{"formula": "In2Te3", "sg": "R-3m, #166", "case": "As on the Te site (6-fold site), 1 in 21", "xc": "PBE+D3(BJ)", "electronic DOS in a window of about ±0.4 eV centered on the Fermi energy [states/eV per atom]": 0.367}
{"formula": "alpha-PbO2-type SnO2(100)", "case": "9.6 Å film", "xc": "PBE+rVV10L", "remark": "doubtful: it includes the strain energy of another functional's geometry", "surface formation energy [J/m^2]": 1.76}
{"formula": "TiTaSi2", "sg": "Immm", "xc": "MACE-MPA-0 (machine-learned potential)", "compression modulus [GPa]": 165}
{"formula": "BeCdZnSe3(11-20)", "sg": "P3m1, #156", "case": "5.9 Å film", "xc": "PBEsol+D3(BJ)", "VBM depth below vacuum [eV]": 5.83}
{"formula": "InGaS3(010)", "sg": "Cm, #8", "case": "7.6 Å film", "xc": "GGA-PBE", "VBM depth below vacuum [eV]": 6.26}
{"formula": "LiRuGa4", "sg": "P4/mmm, #123", "case": "neutral Li monovacancy, 24-atom cell", "xc": "GGA-PBE", "electronic DOS in a window of about ±0.4 eV centered on the Fermi energy [states/eV per atom]": 0.396}
{"formula": "HgTe(10-10)", "sg": "P3221, #154", "case": "17.8 Å film", "xc": "BLYP", "remark": "doubtful: it includes the strain energy of another functional's geometry", "surface formation energy [J/m^2]": 0.10}
{"formula": "Mg3ZnSn2Si2O12", "sg": "R3, #146", "xc": "rigid-ion Morse (force field)", "volume per atom [A^3/atom]": 10.3}
{"formula": "Cd3Hg3S5Se", "sg": "P3m1", "case": "Ga substituting for Hg (site 2 of 3), 1 in 9", "xc": "LDA", "remark": "doubtful: it includes the strain energy of another functional's geometry", "substitutional energy [eV]": -0.43}
{"formula": "rock-salt ZrN(001)", "sg": "Fm-3m, #225", "case": "15.9 Å film", "xc": "LDA", "computed band gap E_g [eV]": 0.00, "experiment": "bulk ZrN (Fm-3m): band gap 0 eV (a metal, no gap)"}
{"formula": "alpha-PbO2-type GeO2(001)", "case": "4.8 Å film", "xc": "GGA-PBE", "CBM depth below vacuum [eV]": 4.84}
{"formula": "Nb4Ag3Al6Si3", "sg": "Pmm2, #25", "xc": "PET-OMat-S (machine-learned potential)", "modulus of rigidity (Hill average) [GPa]": 68.06, "E_VRH [GPa]": 172.6, "largest normal-mode wavenumber at the simulation cell's Brillouin-zone center [cm-1]": 408.6}
{"formula": "CaCuP(11-20)", "sg": "P63/mmc, #194", "case": "6.1 Å film", "xc": "r²SCAN", "VBM depth below vacuum [eV]": 4.25}
{"formula": "MgSn4GeO6", "sg": "Pmm2, #25", "xc": "rVV10", "remark": "doubtful: the cell and its end members may not have kept one structure", "ΔH_mix relative to MgSn5O6 (Pmm2) and MgGe5O6 (Pmm2) [meV atom⁻¹]": 6.183}
{"formula": "Pt3Ag2", "sg": "C2/m", "case": "(001) surface, 4.5 Å film", "xc": "GGA-PBEsol", "computed band gap E_g [eV]": 0.00}
{"formula": "Chevrel-phase LaMo6S8", "case": "Br on the S site (4-fold site), 1 in 16", "xc": "GGA-PBE", "remark": "doubtful", "electronic DOS in a window of about ±0.4 eV centered on the Fermi energy [states/eV per atom]": 0.185}